First-principles data

| crystal | symmetry | case | theory | mean atomic volume [A^3/atom] | experiment |
|---|---|---|---|---|---|
| carbon tetrachloride | No. 43 | - | PET-MAD-S 1.6+D3(BJ) (machine-learned potential) | 26.4 | - |
| xenon | No. 194 | - | r2SCAN+D4 | 62.1 | - |
| InGa2NAs2 | No. 156 | - | DFT (PBEsol) | 20.4 | - |
| TiSn3SSe7 | No. 156 | -0.75% (0001) biaxial strain | r2SCAN+D3(BJ) | 24.6 | - |
| CoPt5 | No. 12 | at a pressure of 16 GPa | r2SCAN meta-GGA | 14.0 | - |
| TaCoRu | No. 194 | - | r2SCAN+rVV10 | 13.5 | - |
| La2Fe17 | No. 166 | - | DFT (PBEsol) | 12.9 | - |
| Ti3Al | P63/mmc | -1.2% biaxial strain in the (10-10) plane | EAM (force field) | 17.0 | unstrained Ti3Al (P63/mmc): volume = 16.72 Å³/atom (300 K, diffraction) |
| TiNi3 | Pmmn | at 10 GPa | r2SCAN meta-GGA | 11.0 | TiNi3 (P63/mmc) at ambient pressure: volume = 11.67 Å³/atom (diffraction) |
| CdGaAlSe3Te | No. 1 | - | HSE06 hybrid DFT | 27.9 | - |
| Fe2Pd3Ni3 | No. 47 | - | SevenNet-l3i5 (machine-learned potential) | 13.0 | - |
| InSbTe2 | No. 12 | at a pressure of 1 GPa | DFT (PBEsol) | 35.0 | - |